DFT results

Within BEEF-vdW, Ga2Te2S3 (C2/m) is found to have an E_f of -0.3 eV/atom.

LaRhGa(10-10) (P-62m) (film 18.4 angstroms in thickness) was studied in DFT (PBEsol), where its mean density of states in a window of roughly ±0.2 eV centred on E_F equals 0.781 states/eV per atom.

TlCdInBr6 (P312) was studied in SG4, where its m_h* (harmonic average over directions) equals 0.805 m0.

Within r²SCAN+SOC, a neutral Pd-on-Sb antisite (8-fold site) in CePdSb2 (P4/nmm) (32-atom cell) (remark: doubtful: the average over energy may be far from the value at the Fermi level itself, and can even change the other way) is found to have a mean density of states in a window of roughly ±0.4 eV centred on E_F of 1.653 states/eV per atom.

Substitutional Zr on the Ti site (Zr_Ti) in TiW7 (P-4m2) (1-in-4 replacement) was studied in DFT (PBEsol), where its mean density of states in a window of roughly ±0.4 eV centred on E_F equals 0.650 states/eV per atom.

Within HSEsol, Fe5Ir7 (Cmmm) (remark: not the ground state) is found to have an average volume per atom of 13 Å3/atom.

Substitutional Sn on the As site (Sn_As) in Zn2Si2P3As (C2) (1-in-4 replacement) was studied in DFT (r2SCAN), where its energy of substitution equals 2.1 eV.

Within PET-OMat-S (machine-learned potential), Mn2Ag2AlS6(0 1 0) (C2/m) (film 15.2 angstroms in thickness) is found to have a surface energy σ of 0.4 J m⁻².

Within BEEF-vdW, a neutral C interstitial defect (C_i) in Ag2In (Pnma) (in the silver-rich limit, using a cell of 24 atoms) (remark: doubtful: it includes the strain energy of another functional's geometry) is found to have a defect formation enthalpy ΔH_f of 3.9 eV.

Cd2OSe(1 1 0) (I-42d) (film 3.9 angstroms in thickness) was studied in DFT (r2SCAN), where its VBM depth below vacuum equals 6.1 eV.

Within hybrid DFT (HSE06), Rb substituting for Cs in CsFeF4 (Pbcm) (1 in 4) (remark: not the ground state; doubtful: it includes the strain energy of another functional's geometry) is found to have an energy of substitution of 0.1 eV.

Substitutional Br on the Se site (Br_Se) in stannite Cu2CdGeSe4 (1-in-16 replacement) was studied in hybrid DFT (HSE06) (remark: doubtful), where its calculated widest band gap in the vicinity of the Fermi level equals 0.392 eV. When undoped Cu2CdGeSe4 (tetragonal stannite, I-42m) is measured, the band gap is 1.2 eV (single crystal, 300 K, optical absorption).

Within DFT (r2SCAN), TiNb (P4/mmm) is found to have an a of 3.467 Å, a lattice constant c of 2.910 Å, a crystallographic density D_x of 6.683 g/cm3, a nearest-neighbor distance averaged over all atoms of 2.851 Å and a shortest interatomic distance d_min of 2.851 Å.

HfW2MoSi7As (Cmmm) (widely separated impurity pair) was studied in WC (remark: doubtful: it includes the strain energy of another functional's geometry), where its pair association energy (negative favors association) equals 0.088 eV.

A neutral Ba-site vacancy (V_Ba) (site 2 of 2) in Ba3Hf2MnO9 (P-3m1) (30-atom cell, μ_i = μ_i(pure element)) was studied in DFT (r2SCAN) (remark: doubtful: it includes the strain energy of another functional's geometry), where its defect formation enthalpy ΔH_f equals 9.8 eV.

Within optPBE-vdW, BeHg2S3 (Cmc2_1) is found to have an electron effective mass m* of 0.12 m0.

Within hybrid DFT (HSE06), AgAs2(0 0 1) (P2_1/c) (film 11.5 angstroms in thickness) (remark: doubtful: it includes the strain energy of another functional's geometry) is found to have a surface energy σ of 0.9 J m⁻².

Within DFT (r2SCAN), substitutional Ni on the Au site (Ni_Au) in delta-AuSn (P6_3/mmc) (1-in-16 replacement) (remark: doubtful) is found to have a mean density of states in a window of roughly ±0.4 eV centred on E_F of 0.304 states/eV per atom.

A neutral Al-site vacancy (V_Al) (site 3 of 3) in Ba2Ag3InAl4 (P-4m2) (30-atom cell, μ_i = μ_i(pure element)) was studied in PET-OMat-S (machine-learned potential), where its defect formation enthalpy ΔH_f equals 0.5 eV.

Within DFT (PBEsol), a neutral Cu-on-Pt antisite (Cu_Pt) in PtCu5 (Cm) (in the copper-rich limit, using a cell of 36 atoms) is found to have a defect formation enthalpy ΔH_f of 0.0 eV.

Within DFT (r2SCAN), In7GaSe7S (Pm) is found to have a calculated widest band gap in the vicinity of the Fermi level of 0.898 eV and a calculated energy separation between the highest filled and lowest empty states of 0.898 eV.

A neutral At vacancy in La2Cl5At (Pm) (32-atom cell, from the pure elements) was studied in r²SCAN+D3(BJ)-ATM (remark: doubtful: it includes the strain energy of another functional's geometry), where its defect formation enthalpy ΔH_f equals 3.1 eV.

Within DFT (LDA), a (010) film of RbAg2Cl3 (about 8 Å thick (on the ordered crystal's own axes), with Au for the outermost Ag) is found to have an E_vac − E_CBM of 4.6 eV.

Within hybrid DFT (HSE06), substitutional Zr on the Ta site (Zr_Ta) (site 2 of 4) in Ta4Nb4AsP7 (Cm) (1-in-8 replacement) is found to have a mean density of states in a window of roughly ±0.4 eV centred on E_F of 0.186 states/eV per atom.

Substitutional Zn on the Al site (Zn_Al) (next to 6 Al, 2 Cu, 1 Mo and 3 W) in W3MoCu2Al10 (P4/mmm) (1-in-20 replacement) was studied in r²SCAN+SOC, where its mean density of states in a window of roughly ±0.4 eV centred on E_F equals 0.167 states/eV per atom.

Within PET-OMat-S (machine-learned potential), Ag12InAu3 (Im-3m) is found to have an average volume per atom of 18 Å3/atom.

Within r²SCAN+rVV10, ScHfAg4 (P4/mmm) is found to have a mean density of states in a window of roughly ±0.4 eV centred on E_F of 0.379 states/eV per atom.

Within MACE-MPA-0 (machine-learned potential), a neutral Sn-site vacancy (V_Sn) (site 5 of 5) in Sn5C3Ge2 (P3m1) (30-atom cell, μ_i = μ_i(pure element)) is found to have a defect formation enthalpy ΔH_f of 0.0 eV.

Within hybrid DFT (HSE06), substitutional S on the Te site (S_Te) in WC-type ZrTe (1-in-18 replacement) (remark: doubtful: it includes the strain energy of another functional's geometry) is found to have an energy of substitution of -0.7 eV.

Within rev-vdW-DF2, CoNi6Ge4 (P3m1) is found to have a mean density of states in a window of roughly ±0.4 eV centred on E_F of 0.562 states/eV per atom.

Within DFT (r2SCAN), ZrIr2In (I4/mmm) is found to have a mean density of states in a window of roughly ±0.4 eV centred on E_F of 0.235 states/eV per atom.

Within DFT (r2SCAN), Fe2Pd8Pt (C2/m) is found to have a mean density of states in a window of roughly ±0.4 eV centred on E_F of 0.762 states/eV per atom, a DOS spin polarization near E_F of -37.48 % and a maximum site-projected spin moment of 3.486 μB.